Simulation summary

crystal & symmetry & case & functional & remark & theoretical band gap [eV] & expt. \\
\hline
KAlC2O6 & C2/c, #15 & - & DFT-HSE06 & - & 7.07 & - \\
ScSmRb2Te4 & R-3m, #166 & - & DFT-HSE06 & 4f levels left out & 1.70 & - \\
GaAsO3 & P-31c, #163 & - & DFT-HSE06 & - & 4.93 & - \\
magnesium azide & Ama2, #40 & - & DFT-HSE06 & - & 5.74 & - \\
Mn2RbAsS & I4mm, #107 & - & r2SCAN+rVV10 & - & 0.79 & - \\
AgLi5S3 & Imm2, #44 & - & r2SCANh & - & 3.69 & - \\
U3K2O9 & P4mm, #99 & - & DFT-r2SCAN & - & 0.25 & - \\
Pd9As & C2/m, #12 & - & DFT-PBE & - & 0.00 & - \\
Be(HF2)F & P212121 & - & DFT-PBE & - & 7.99 & - \\
Sn2KCl5 & P21/c, #14 & - & HSEsol & - & 3.94 & - \\
CuTlSe & P4/nmm, #129 & - & HSEsol & - & 0.52 & CuTlSe (P4/nmm): band gap = 0.56 eV (polycrystal, doped, Arrhenius fit of Hall carrier density) \\
CuBi2O2Br3 & P-4, #81 & - & DFT-HSE06 & - & 1.56 & - \\
YLaF6 & Pmn21, #31 & - & DFT-HSE06 & - & 9.74 & - \\
potassium diselenide & P-62m, #189 & - & r2SCAN+rVV10 & - & 1.01 & - \\
BiPtK & P63/mmc, #194 & NSP calculation & DFT-HSE06 & - & 0.00 & - \\
lutetium oxybromide & R-3m, #166 & - & r2SCAN+rVV10 & - & 4.15 & - \\
Sn4AgCs3 & Imm2, #44 & - & DFT-HSE06 & - & 1.02 & - \\
BeSO4 & P3121 & - & DFT-HSE06 & - & 9.03 & - \\
ZrSr2GeO6 & I4/m, #87 & - & DFT-HSE06 & - & 6.01 & - \\
Sc5N3S3 & Cm, #8 & - & DFT-HSE06 & - & 1.53 & - \\
NbIBr3 & C2, #5 & - & DFT-HSE06 & - & 1.24 & - \\
KFeF4 & Cmcm & - & DFT-HSE06 & - & 4.95 & - \\
ZnHg2BaTe4 & I-42m, #121 & - & DFT-HSE06 & - & 0.00 & - \\
zinc-blende cadmium sulfide & F-43m, #216 & - & DFT-r2SCAN & - & 1.51 & band gap = 2.4 eV (sphalerite) \\